Computed values

PBEsol run on ErPt5 (space group P6/mmm, #191) finished: net magnetization = 0.44 μB per atom
PBEsol+SOC run on Ca2F2FeO2 (space group I4/mmm, #139) finished: net magnetization = 0.45 μB per atom
HSEsol run on Zr3FeZn2 (space group P4/mmm) (remark: doubtful: the run may have ended in a false, metastable or unconverged electronic or spin state) finished: net magnetization = 0.07 μB per atom
r²SCAN run on GdScO2 (space group R-3m) finished: net magnetization = 1.75 μB per atom
r²SCAN run on Al3Co4Ti (space group I4/mmm, #139) finished: net magnetization = 0.17 μB per atom
PBEsol run on FeKO6Sc2 (space group R-3, #148), fixed KLa2FeO6 cell finished: net magnetization = 0.30 μB per atom
r²SCAN run on F6LiRu (space group P312, #149), (11-20) biaxial strain, ε = +2% finished: net magnetization = 0.38 μB per atom
HSE06 run on titanium arsenide (space group P-6m2, #187), (0001) biaxial strain, ε = -3% finished: net magnetization = 0.45 μB per atom
HSE06 run on Mn2Ge (space group P63/mmc), +1% biaxial strain in the (0001) plane finished: net magnetization = 2.79 μB per atom
PBEsol run on Ru3PtNi2 (space group P3m1) finished: net magnetization = 0.18 μB per atom
optB88-vdW run on Fe2CoGe (space group P4/mmm), +0.5% biaxial strain in the (100) plane finished: net magnetization = 1.32 μB per atom [measured: unstrained Fe2CoGe (F-43m): saturation moment per atom 1.35 μB (polycrystal, 5 K, SQUID magnetometry at 5 T)]
HSE06 run on CoSi2Y (space group Cmcm, #63), fixed LaCoSi2 cell finished: net magnetization = 0.28 μB per atom
WC run on Al3FeTiZr (space group R3m, #160) finished: net magnetization = 0.25 μB per atom
PBEsol+SOC run on Mn2OsSi (space group Pmmm, #47), biaxially strained by +2.4% in the (100) plane, cell otherwise fixed (remark: doubtful) finished: net magnetization = 0.50 μB per atom
HSE06 run on CoCu5 (space group P4/mmm, #123), fixed CoPt5 cell finished: net magnetization = 0.40 μB per atom
LDA run on CaNi4O8 (space group R-3m, #166) finished: net magnetization = 0.13 μB per atom
HLE17 run on Cu2NiSiO4 (space group P2/m), +1.6% uniaxial strain along [001] finished: net magnetization = 0.25 μB per atom
r²SCAN run on CoGe4Mn2NiY2 (space group C222, #21) finished: net magnetization = 0.84 μB per atom
SCAN+rVV10 run on hexagonal Fe3Sn, (0001) biaxial strain, ε = +2.4% finished: net magnetization = 1.99 μB per atom [measured: Fe3Sn (P63/mmc): net moment 1.7 μB/atom (at 2 K, by SQUID magnetometry, on a single crystal)]
PBEsol run on BaF6Re (space group R-3, #148) finished: net magnetization = 0.38 μB per atom
optB86b-vdW run on Au3V (space group R-3m, #166) finished: net magnetization = 0.85 μB per atom
BEEF-vdW run on MnGaP2O8 (space group C2), on the lattice of AlGaP2O8 finished: net magnetization = 0.33 μB per atom
r²SCAN run on ordered Co2Si0.5Ge0.5 (space group Imma, #74), fixed Pd4SiGe cell finished: net magnetization = 0.96 μB per atom
EV93 run on AlB2-type manganese diboride (space group P6/mmm, #191), ε = +1.5% along [1-100], all other strain components zero finished: net magnetization = 0.00 μB per atom [measured: unstrained MnB2 (AlB2 type, P6/mmm): saturation moment per atom 0.0833 μB (bulk magnetic measurements)]